First-principles data

When Bi3SbSe3Te3 (Cm) is calculated with PBEsol, the min. internuclear distance is 2.818 angstrom.
We ran PBEsol on HgMnTe2 (No. 160) (remark: not the ground state) and found that its ΔH_f is 0.0 eV per atom.
We ran PBE+D3(BJ) on an As atom occupying a Se lattice site (As_Se) (site 2 of 3) in Ga2In2SSe3 (No. 156) (8.33% As doping) and found that its a-axis length is 3.878 angstrom, its unit cell dimension c is 15.78 angstrom, its average distance from the dopant site to its 3 nearest neighbors is 2.436 angstrom and its ΔV_atom/V_atom is -1.066 %.
When the (110) facet of BrN3SnTi2 (No. 123) (4.3 Å thick) is calculated with PBE, the VBM depth below vacuum is 5.0 eV.
When a 2D slab of 2H-MoTe2 (3-layer slab) is calculated with vdW-DF-cx, the calculated E_g (direct) is 1.033 eV. In experiments on bulk MoTe2 (P63/mmc), the smallest direct gap is 1.03 eV (room-temperature photoluminescence).
When a 2D slab of GeSb2Se4 (No. 160) (1 monolayer) is calculated with r²SCAN (remark: doubtful), the E_vac − E_CBM is 5.5 eV.
When RbAg4In6 (P-6m2) is calculated with rev-vdW-DF2, the near-Fermi-level density of states (DOS, window half-width ≈ 0.4 eV) is 0.343 states/eV per atom.
When cubic perovskite CdCsF3 is calculated with HSE06@PBE, the calculated E_gap is 5.1 eV.
We ran MS2 on the (0001) surface of hcp Ru (P63/mmc) (17.0 Å film) and found that its work function φ is 5.0 eV. Experiment gives it a work function of 5.52 eV (single crystal, (0001) face, photoemission).
We ran PW91 on the (110) facet of CuAu-type InMg (13.9 Å thick) and found that its near-Fermi-level density of states (DOS, window half-width ≈ 0.2 eV) is 0.486 states/eV per atom.
When the (110) facet of AsPdSe (No. 198) (8.6 Å thick) is calculated with r2SCAN+rVV10, the work function φ is 5.2 eV.
We ran r²SCAN on a Nb atom occupying a W lattice site (Nb_W) in O3W (No. 59) ((100)-oriented, in-plane biaxial strain of -1%, 1 of 8 sites doped) and found that its energy of substitution is 0.3 eV.